- IrSi3 (P63mc): optB88-vdW average volume per atom 16.1 Å³/atom [expt.: volume 13.57 Å³/atom (diffraction)]
- CoGe3La (#107): HSEsol average volume per atom 17.8 Å³/atom [expt.: volume 18.67 Å³/atom (diffraction)]
- ordered In0.5Al0.5P (#122): revPBE average volume per atom 23.8 Å³/atom
- Cl6W (#148): PBEsol average volume per atom 27.1 Å³/atom [expt.: volume 25.50 Å³/atom (diffraction)]
- FeO4V2 (#227): HSE06+D3 (remark: D3 may have made this false) average volume per atom 10.6 Å³/atom [expt.: volume 10.79 Å³/atom (diffraction)]
- chalcopyrite CdSiAs2 (I-42d): B3LYP average volume per atom 25.1 Å³/atom
- L12 Rh3Ta (#221): r²SCAN+D4 average volume per atom 14.3 Å³/atom [expt.: volume 14.38 Å³/atom (diffraction)]
- Cs2HgS8Sn3 (#19): LAK average volume per atom 32.4 Å³/atom [expt.: volume 30.25 Å³/atom (293 K, diffraction)]
- Br5Pb2Rb (#140): BLYP average volume per atom 39.3 Å³/atom [expt.: volume 32.05 Å³/atom (diffraction)]
- Ni2ZrSn (Fm-3m): r²SCAN+D4 average volume per atom 15.2 Å³/atom [expt.: volume 15.38 Å³/atom (diffraction)]
- Bi7F11O5 (#5): LAK average volume per atom 15.3 Å³/atom [expt.: volume 14.85 Å³/atom (293 K, diffraction)]
- AsSb (#160): vdW-DF3-opt2 average volume per atom 26.2 Å³/atom [expt.: AsSb (R-3m): volume 25.35 Å³/atom (diffraction)]
- ilmenite FeO3Ti (#148): r²SCAN+D4 average volume per atom 10.2 Å³/atom [expt.: volume 10.53 Å³/atom (diffraction)]
- K2Mn(SO4)2·2H2O (#2): r2SCAN average volume per atom 11.8 Å³/atom [expt.: volume 11.94 Å³/atom (diffraction)]
- TeTl2 (#15): optB88-vdW average volume per atom 34.7 Å³/atom [expt.: volume 32.68 Å³/atom (293 K, diffraction)]
- cubic CaZrO3 (Pm-3m): r2SCAN average volume per atom 13.9 Å³/atom [expt.: volume 12.99 Å³/atom (diffraction)]
- AuLaSb2 (#129): LAK average volume per atom 28.1 Å³/atom [expt.: volume 25.66 Å³/atom (diffraction)]
- chalcopyrite AgFeSe2 (I-42d): AM05 average volume per atom 22.8 Å³/atom
- B2CLuNi2 (#139): PBE average volume per atom 10.6 Å³/atom
- GaHfPd2 (#225): PBE average volume per atom 16.6 Å³/atom
- perovskite EuMnO3: HSEsol average volume per atom 11.4 Å³/atom [expt.: volume 11.67 Å³/atom (diffraction)]
- NiS5Ta2 (#63): HSEsol average volume per atom 20.1 Å³/atom
- B2CNi2Y (#139): PBE average volume per atom 10.9 Å³/atom
- iseite (Mn2Mo3O8): PBE+U (remark: it relaxed far from the starting structure) average volume per atom 12.9 Å³/atom [expt.: volume 11.50 Å³/atom (diffraction)]